Computed values

According to DFT-PBEsol, InVSe4 (P21/c) (ε_[010] = -1%, uniaxial) has a d_max from Se to its first coordination shell of 2.892 Å and a mean lateral strain ε_lat of 0.250 %.
According to DFT-PBEsol, Ti5Mo2C3N4 (Cm) ((001) plane strained biaxially by -3%) has a d_max from Ti to its first coordination shell of 2.129 Å and a lattice strain Δd/d_0 of the (001) planes of 2.285 %.
According to SCAN, LuWAs3 (R-3c) (under 4 GPa pressure) has an electronic density of states near the Fermi level (within about 0.2 eV) of 0.603 states/eV per atom.
According to DFT-PBEsol, CoAl (Pm-3m) (lattice fixed to that of RuAl) has an elastic tensor component C44 of 89.97 GPa, a maximum site-projected spin moment of 0.000 μ_B, a ν_H of 0.198, a longitudinal sound velocity v_l (polycrystalline) of 5.846 km s⁻¹, a transverse wave speed c_T in a polycrystalline solid of 3.587 km s⁻¹ and a Debye characteristic temperature from elastic data of 498.1 K. In the lab, unstrained CoAl (Pm-3m) shows a Debye temperature of 630 K (calorimetric, adiabatic low-temperature calorimetry).
At the DFT-r2SCAN level, Ca4SnPbO8 (P2/m) (under biaxial strain of -3% in the (100) plane, other dimensions fixed) shows an electron effective mass of 0.45 m_e.
At the DFT-r2SCAN level, K3Sb2Cl9 (P321) (-3% biaxial strain in the (0001) plane) shows a hole effective mass m_h* harmonically averaged over directions of 0.894 m_e, an E(ε) − E(0) of 3.523 meV/atom and a mean in-plane normal stress in the tension-positive convention of -0.509 GPa.
According to DFT-r2SCAN, VPtS4 (P2/m) (lattice fixed to that of TaPtS4) has a magnetic moment of 0.17 Bohr magnetons per atom.
According to vdW-DF-cx, Fe4SeTe3 (P4mm) has an E_form of 0.02 eV per atom.